crystal  symmetry  case  theory  remark  result  experiment
Ga4Te3Se  P3m1  neutral Li interstitial, under +2.25% of biaxial strain in the (0001) plane, 32-atom cell, from the pure elements  PBE  doubtful: it includes the strain energy of another functional's geometry  defect formation energy -0.34 eV  -
cubic TiPbBa2O6  Fm-3m  V_O^{×} defect, simulation box of 30 atoms  HSE06  -  theoretical widest gap near the Fermi level 1.726 eV; theoretical gap between filled and empty levels 1.726 eV  -
tetragonal PdCoFe2  P4/mmm  (110) face, 7.6 Å slab  PBE  -  density of states within about 0.2 eV of the Fermi level 0.842 states/eV per atom; largest spin moment on one atom 3.091 μB  -
Ag  -  (111) face, 12.0 Å slab  PBE+D3(BJ)  -  work function 4.44 eV  work function = 4.46 eV ((111) face)
Li3Bi  P63/mmc  -  PBE+D3(BJ)  doubtful: it includes the strain energy of another functional's geometry  energy of formation -0.54 eV per atom  Li3Bi (BiF3 type (D0_3), Fm-3m): formation enthalpy = -224 kJ/mol, or -0.581 eV/atom (298 K)
monoclinic ordered InP0.6As0.4  Cm  (010) face, 8.6 Å slab  PBE  -  ionization potential 5.10 eV  -
γ-Ge3N4  Fd-3m  -  r2SCAN  -  energy of formation -0.09 eV per atom  Ge3N4 (phase not stated): formation enthalpy = -15.1 kcal/mol (298 K)
stishovite (SiO2)  P42/mnm  neutral Si vacancy, 24-atom cell  HSE06  -  theoretical widest gap near the Fermi level 6.228 eV; theoretical gap between filled and empty levels 0.104 eV; net spin moment of the cell 4 μB; largest spin moment on one atom 0.549 μB  undoped SiO2 (P42/mnm): optical gap = 8.75 eV (single crystal, 290 K, optical absorption threshold)
orthorhombic ordered TiSi0.5Ge0.5  Pmmm  Al_Si defect, 25% Al substitution  PBE  -  density of states within about 0.4 eV of the Fermi level 0.659 states/eV per atom  -
tetragonal Hf4N3  I4/mmm  -  PBEsol  -  energy of formation -1.62 eV per atom  -
orthorhombic AlBN2  Pmc21  (010) face, 10.0 Å slab  PBEsol  -  ionization potential 5.28 eV  -
rhombohedral Zn4Mg3O7  R3m  -  HSE06@PBE  -  theoretical widest gap near the Fermi level 2.824 eV; theoretical gap between filled and empty levels 2.824 eV  -